Calculations on quaternary Heusler MnFeCoSi with r2SCAN+rVV10 yield a volume of 10.7 Å³/atom.
With DFT (r2SCAN), we obtain for Na4AlGe [P4/nmm] a volume of 29.5 Å³/atom.
Calculations on monoclinic CsHg2ScCl6 [No. 8] with r2SCAN+rVV10 yield a volume of 27.2 Å³/atom.
Calculations on monoclinic BiSbS3 [No. 11] with DFT (r2SCAN) yield a volume of 26.1 Å³/atom.
Calculations on trigonal Ca3CCl [No. 156] with DFT (r2SCAN) yield a volume of 25.4 Å³/atom.
Calculations on Si2H2BrCl [Pm] with optB86b-vdW yield a volume of 21.5 Å³/atom.
Calculations on monoclinic NaZrCl4 [No. 10] with HSE06+D3 yield a volume of 23.6 Å³/atom.
Calculations on rhombohedral Na3Cu3O2S [No. 166] with DFT (r2SCAN) yield a volume of 16.1 Å³/atom.
With HSE06+D3, we obtain for Ga2SiF6 [Fm-3m] a volume of 14.7 Å³/atom.
Calculations on monoclinic ordered YCI0.75Br0.25 [No. 8] with r2SCAN+rVV10 yield a volume of 23.8 Å³/atom.
With DFT (r2SCAN), we obtain for triclinic PON [No. 1] a volume of 12.5 Å³/atom.
With DFT (r2SCAN), we obtain for hexagonal Ba3CrN3 [No. 176] a volume of 23.4 Å³/atom.
Calculations on orthorhombic CsLuO2 [No. 46] with DFT (r2SCAN) yield a volume of 22.7 Å³/atom.
Calculations on hexagonal CaAlSi [No. 194] with r2SCAN+rVV10 yield a volume of 22.2 Å³/atom.
Calculations on Ca9P [P-3m1] with DFT (r2SCAN) yield a volume of 41.3 Å³/atom.
With DFT (PBEsol), we obtain for hexagonal ThIrSi [No. 194] a volume of 20.2 Å³/atom.
With r2SCAN+rVV10, we obtain for hexagonal HCl [No. 193] a volume of 19.0 Å³/atom. Experimentally, HCl (Cmc21) has a volume of 19.77 Å³/atom (diffraction).
With DFT (r2SCAN), we obtain for rhombohedral Li3CdO [No. 160] a volume of 13.6 Å³/atom.
Calculations on orthorhombic K2SrO2 [No. 72] with hybrid DFT (HSE06) yield a volume of 22.9 Å³/atom.
Calculations on hexagonal ScS [No. 194] with DFT (PBEsol) yield a volume of 17.2 Å³/atom. When ScS (Fm-3m) is measured, the volume is 17.23 Å³/atom (diffraction).
With r2SCAN+rVV10, we obtain for As2O2S [P21212] a volume of 18.7 Å³/atom.
With DFT (PBEsol), we obtain for tetragonal Li2SrHg2 [No. 139] a volume of 22.7 Å³/atom.
Calculations on Na2ZnTe2 [C2/m] with r2SCAN+rVV10 yield a volume of 35.5 Å³/atom.
Calculations on tetragonal Li2NiRu3Si2 [No. 115] with DFT (r2SCAN) yield a volume of 11.6 Å³/atom.
With DFT (r2SCAN), we obtain for ZrV2O6Cl2 [P-3m1] a volume of 18.1 Å³/atom.
With rev-vdW-DF2, we obtain for rhombohedral Li4H3 [No. 166] a volume of 9.6 Å³/atom.
With DFT (r2SCAN), we obtain for cubic ScAg2Al [No. 225] a volume of 17.6 Å³/atom. In the lab, it shows a volume of 17.68 Å³/atom (diffraction).
Calculations on trigonal MgZn2P2 [No. 164] with DFT (r2SCAN) yield a volume of 17.3 Å³/atom.
Calculations on rhombohedral Li3PS4 [No. 160] with DFT (r2SCAN) yield a volume of 18.5 Å³/atom.
With DFT (PBE), we obtain for monoclinic PbBi2O5 [No. 15] a volume of 17.4 Å³/atom.
With r2SCAN+rVV10, we obtain for orthorhombic BiBrF2 [No. 39] a volume of 20.9 Å³/atom.
With r2SCAN+rVV10, we obtain for rhombohedral TiS2 [No. 166] a volume of 19.9 Å³/atom. Experiment gives TiS2 (C2/m) a volume of 39.12 Å³/atom (diffraction).